Simulation summary

We ran PBEsol on NiSe2 (C2/m) (+3.6% biaxial strain in the (001) plane, other dimensions held) and found that its theoretical band gap is 0.00 eV.
When AlAsSe (P21/m) is calculated with HSE06+D3, the theoretical band gap is 1.79 eV.
We ran PET-MAD-S 1.6 (machine-learned potential) on CuGa2SbSe2 (I-4m2) (remark: without LO-TO splitting) and found that its highest zone-center phonon is 237 cm⁻¹.
When monoclinic BaBiO3 (C2/m) (+3% (001) biaxial strain) is calculated with PBEsol, the density of states within about 0.2 eV of the Fermi level is 0.068 states/eV per atom, the energy relative to the unstrained cell is 14.54 meV/atom and the mean in-plane stress, positive in tension is 4.849 GPa.
When Cd4ZnSe5 (R-3m) is calculated with LDA, the density of states within about 0.2 eV of the Fermi level is 0.320 states/eV per atom.
When BaAl2ZrO6 (R32) (at p = 6 GPa) is calculated with PBEsol, the theoretical band gap is 3.08 eV.
When NbWPd8 (P4/m) is calculated with MACE-MPA-0 (machine-learned potential), the formation energy is -0.23 eV per atom.
We ran rev-vdW-DF2 on TlHO (P-1) (in the unit cell of InHO) and found that its mean distance to the nearest neighbour is 1.722 Å and its mean distance from the Tl site to its 3 nearest neighbours is 2.205 Å.
When Pt2Ni3Pb4 (P3m1) (at p = 9 GPa) is calculated with HSE06, the volume is 17.6 Å³ per atom.
When Li2SiF6 (P321) is calculated with r2SCAN, the volume is 9.6 Å³ per atom.
When Ni3S (C2/m) (at p = 15 GPa) is calculated with PBEsol, the volume is 10.6 Å³ per atom.
We ran HSEsol on AlB2-type CrB2 (P6/mmm) (+2% (0001) biaxial strain) (remark: doubtful) and found that its volume is 8.0 Å³ per atom. In experiments on unstrained CrB2 (P6/mmm), the volume is 7.82 Å³/atom (diffraction).
We ran r2SCAN on MnPt7 (I4/mmm) (under uniaxial strain of +1% in the [110] direction) and found that its density of states within about 0.2 eV of the Fermi level is 0.977 states/eV per atom, its spin polarisation near the Fermi level is 15.97 %, its largest spin moment on one atom is 4.072 μB, its energy relative to the unstrained cell is 1.036 meV/atom and its uniaxial stress, positive in tension is 2.250 GPa.
We ran HSE06 on Cd3Pb2Se5 (Imm2) (in the unit cell of Cd3Hg2Se5) and found that its theoretical smallest direct gap is 1.831 eV.
We ran optB88-vdW on Nb2WMoSe8 (Pmm2) (under uniaxial strain of +0.75% in the [100] direction) and found that its volume is 22.4 Å³ per atom.
When Mn4HgGaC2 (P-6m2) is calculated with SCAN, the density of states within about 0.2 eV of the Fermi level is 0.347 states/eV per atom, the spin polarisation near the Fermi level is -28.52 % and the largest spin moment on one atom is 2.860 μB.
When RbK3I4 (Cmmm) is calculated with WC, the theoretical band gap is 3.87 eV.
When Ba2HfNbO6 (Fm-3m) is calculated with r2SCAN, the lattice constant a is 8.261 Å, the density is 7.564 g/cm³, the mean distance to the nearest neighbour is 2.223 Å, the shortest distance from O to its first shell of neighbours is 2.043 Å and the longest distance from O to its first shell of neighbours is 2.087 Å.
We ran LDA (VWN) on Zr4NbN5 (R-3m) and found that its density of states within about 0.2 eV of the Fermi level is 0.336 states/eV per atom.
We ran rev-vdW-DF2 on Si9C7 (P3m1) (at p = 8 GPa) and found that its theoretical band gap is 0.00 eV.
We ran PBEsol+DMFT on CoAu4Cu3 (P3m1) and found that its largest lasting moment of a d shell in the paramagnet is 1.662 μB and its largest instantaneous moment of a d shell is 1.863 μB.
When FeCoPt2Ni2 (P-6m2) (at 6 GPa) is calculated with PBEsol, the change in volume is -2.360 %.
We ran PBEsol on BaSrO2 (P-6m2) (+2% uniaxial strain along [11-20]) and found that its energy relative to the unstrained cell is 2.006 meV/atom and its uniaxial stress, positive in tension is 1.828 GPa.
We ran PBEsol on Zr4C2PO (R-3m) and found that its formation energy is -1.51 eV per atom.